Computed values

[GGA-PBEsol] monoclinic MgCa₃PSbI₂ [Pm]: lowest Γ-point phonon frequency excluding acoustic modes (imaginary reported as negative) = 50.42 cm^-1
[HISS] tetragonal AuRh [I4₁/amd], lattice fixed to that of RhPt: lowest Γ-point phonon frequency excluding acoustic modes (imaginary reported as negative) = 160.8 cm^-1
[HSE06 hybrid DFT] HfSn2O6 [P-31m], +1.2% uniaxial strain along [0001]: lowest Γ-point phonon frequency excluding acoustic modes (imaginary reported as negative) = 109.0 cm^-1
[GGA-PBEsol] β-MnNi, +1.6% uniaxial deformation along [110], cell otherwise fixed: lowest Γ-point phonon frequency excluding acoustic modes (imaginary reported as negative) = 244.2 cm^-1
[SevenNet-0 (machine-learned potential)] tetragonal ordered TaMoGe₀.₅Si₀.₅ [P4mm]: lowest Γ-point phonon frequency excluding acoustic modes (imaginary reported as negative) = 69.78 cm^-1
[r2SCAN+D3(BJ)] rhombohedral Bi₃AsSe₆ [R3m]: lowest Γ-point phonon frequency excluding acoustic modes (imaginary reported as negative) = -28.61 cm^-1
[GGA-PBEsol] monoclinic TaInSr₂O₆ [C2/m]: lowest Γ-point phonon frequency excluding acoustic modes (imaginary reported as negative) = 72.90 cm^-1
[GFN1-xTB (tight binding)] rock-salt InAs [Fm-3m], +2% biaxial strain in the (001) plane: lowest Γ-point phonon frequency excluding acoustic modes (imaginary reported as negative) = 177.3 cm^-1
[r2SCAN+D3(BJ)] vacancy-ordered double perovskite SnRb₂Cl₆: lowest Γ-point phonon frequency excluding acoustic modes (imaginary reported as negative) = 34.69 cm^-1, average high-frequency dielectric constant = 2.816, directionally averaged long-wavelength refractive index = 1.678, extraordinary minus ordinary refractive index = 0.000; vs experimental value: refractive index = 1.658 (at 589 nm)
[PET-MAD-S 1.6 (machine-learned potential)] hexagonal AlRhCa [P6̄2m]: lowest Γ-point phonon frequency excluding acoustic modes (imaginary reported as negative) = 107.5 cm^-1
[GGA-PBEsol] Ta6O [C2/m], at 5 GPa: lowest Γ-point phonon frequency excluding acoustic modes (imaginary reported as negative) = 95.76 cm^-1
[GGA-PBEsol] cubic V₈N [Fm3̄m]: lowest Γ-point phonon frequency excluding acoustic modes (imaginary reported as negative) = -98.10 cm^-1
[GGA-PBEsol] cubic TiBa₆O₈ [Fm3̄m]: lowest Γ-point phonon frequency excluding acoustic modes (imaginary reported as negative) = 11.78 cm^-1, average high-frequency dielectric constant = 4.285, directionally averaged long-wavelength refractive index = 2.070, extraordinary minus ordinary refractive index = 0.000
[GGA-PBEsol] InAlBAs3 [P3m1]: lowest Γ-point phonon frequency excluding acoustic modes (imaginary reported as negative) = 43.37 cm^-1
[GGA-PBEsol] tetragonal Pt₅V [P4/mmm]: lowest Γ-point phonon frequency excluding acoustic modes (imaginary reported as negative) = 51.46 cm^-1
[MACE-MPA-0 (machine-learned potential)] A15 Cr₃Si: lowest Γ-point phonon frequency excluding acoustic modes (imaginary reported as negative) = 181.2 cm^-1
[SevenNet-l3i5 (machine-learned potential)] tetragonal GaPt₅P [P4/mmm], -4.5% uniaxial deformation along [110], cell otherwise fixed: lowest Γ-point phonon frequency excluding acoustic modes (imaginary reported as negative) = 56.04 cm^-1
[GGA-PBEsol] MgY3S [Pm-3m]: lowest Γ-point phonon frequency excluding acoustic modes (imaginary reported as negative) = 97.20 cm^-1
[r2SCAN meta-GGA] hexagonal Sn₂Cu₂ZrY [P6̄m2]: lowest Γ-point phonon frequency excluding acoustic modes (imaginary reported as negative) = 95.64 cm^-1
[GGA-PBEsol] tetragonal B₂NP [P4̄m2]: lowest Γ-point phonon frequency excluding acoustic modes (imaginary reported as negative) = 399.4 cm^-1, directionally averaged lattice thermal conductivity κL at room temperature = 124.9 W/mK, κL (⊥ c, 300 K) = 124.7 W/mK, lattice thermal conductivity parallel to c (300 K) = 125.3 W/mK, average lattice thermal conductivity of the isotopically pure crystal at room temperature = 132.6 W/mK
[HSE06 hybrid DFT] trigonal GaPb₂La₃ [P3̄m1]: lowest Γ-point phonon frequency excluding acoustic modes (imaginary reported as negative) = 38.79 cm^-1
[GGA-PBEsol] 15R-SiC [R3m], at 5 GPa: lowest Γ-point phonon frequency excluding acoustic modes (imaginary reported as negative) = 161.4 cm^-1, average high-frequency dielectric constant = 7.133, directionally averaged long-wavelength refractive index = 2.671, extraordinary minus ordinary refractive index = 0.052; vs experimental value: SiC (15-layer polytype, R3m): size of the birefringence = 0.0474 (doped, at 584 nm, interference fringes in a prism); SiC (15R, R3m) at ambient pressure: electronic permittivity = 6.52 (in the basal plane, 300 K), refractive index = 2.6263 (at 691 nm, in the basal plane, prism minimum deflection)
[r2SCAN meta-GGA] WMoSiGe3 [Cm], -0.5% uniaxial strain along [100]: lowest Γ-point phonon frequency excluding acoustic modes (imaginary reported as negative) = 126.3 cm^-1
[r2SCAN+D4] LiHSe [Ama2]: lowest Γ-point phonon frequency excluding acoustic modes (imaginary reported as negative) = 80.81 cm^-1, average high-frequency dielectric constant = 3.291, directionally averaged long-wavelength refractive index = 1.814